DFT results

monoclinic C₁₆H₁₂Te₂ (space group P2₁/c)
functional: LDA
computed lowest direct bandgap: 1.175 eV

monoclinic Ir₃Se₂Te₄ (space group C2/m)
functional: PET-OMat-S (machine-learned potential)
formation energy per atom: -0.3 eV/atom

cubic CsPbCl₃ (space group Pm3̄m), on the lattice of CsPbBr3
functional: LDA
electron effective mass m*: 0.26 m₀

tetragonal NbTe₄ (space group P4/mcc), +1.5% uniaxial strain along [001]
functional: GGA-PBEsol
volume per atom: 29 Å^3/atom
observed: unstrained NbTe4 (P4/mcc): volume = 27.67 Å³/atom (diffraction)

HfNb2MoC4 (space group C2/m), +1.5% uniaxial strain along [001]
functional: PET-MAD-S 1.6 (machine-learned potential)
total energy per atom referenced to zero strain: 2.481 meV per atom
uniaxial stress (tension positive): 4.679 GPa

hexagonal Pd₅Pt (space group P6̄2m)
functional: GGA-PBEsol
volume per atom: 15 Å^3/atom

Sr2RhCdN (space group P4/mmm), +1% uniaxial strain along [001]
functional: SevenNet-l3i5 (machine-learned potential)
total energy per atom referenced to zero strain: 0.699 meV per atom
uniaxial stress (tension positive): 0.943 GPa

tetragonal V₃Ta₂Al (space group P4/mmm), on the lattice of V3W2Al
functional: HISS+SOC
near-Fermi-level density of states (DOS, window half-width ≈ 0.2 eV): 0.686 states/eV per atom

orthorhombic Ni₆Al₅Si (space group Cmmm)
functional: HSE
computed band-gap energy: 0.0 eV

orthorhombic SrCaGeO₄ (space group Cmcm)
functional: HSE
remark: doubtful: it includes the strain energy of another functional's geometry
formation energy per atom: -2.5 eV/atom

rhombohedral Mg₃Hg₅S₈ (space group R3m), at 3 GPa
functional: r²SCAN
volume per atom: 24 Å^3/atom

SrHg2Sn2 (space group P21/m)
functional: r²SCAN
density ρ: 8.436 g/cm³
mean distance to the closest neighbouring atom: 2.952 Å
lattice constant a: 4.853 Å
b-axis length: 4.915 Å
unit cell dimension c: 11.99 Å
lattice parameter β (conventional cell): 91.42 degrees